- double perovskite Ca2FeMoO6: r2SCAN+U volume 11.7 Å³/atom; vs experimental value: volume = 11.52 Å³/atom (diffraction)
- CuGaTeSe in I2_12_12_1, Pt incorporated on the Ga sublattice (PtGa): the study of a defect (r2SCAN+rVV10, against HSE06's band edges) defect's formation energy in mid-gap, under the growth that favours it 1.85 eV
- Ba7TiTa8O16N8 in Pm: r2SCAN meta-GGA formation energy -2.53 eV/atom
- Ni5SiB in P4/mmm, (112) face: r2SCAN meta-GGA work function 4.94 eV
- ordered Ga0.25Al1.75O3 in R-3, (12-32) face: r2SCAN meta-GGA surface energy 1.90 J/m2
- 3R-niobium disulfide: r2SCAN+D4 formation energy -1.23 eV/atom; vs experimental value: NbS2 (phase not stated): formation enthalpy = -356 kJ/mol, or -1.23 eV/atom (298.15 K)
- SrCuGe3 in I4mm: r2SCAN+rVV10 density 6.23 g/cm³, energy above competing phases 28 meV/atom, cohesive energy 4.01 eV/atom, states at Fermi level 0.20 per eV per atom
- rhodium (Rh), (100) face: r2SCAN meta-GGA work function 5.10 eV; vs experimental value: work function = 5.3 eV (single crystal, (100) face, recommended from several methods)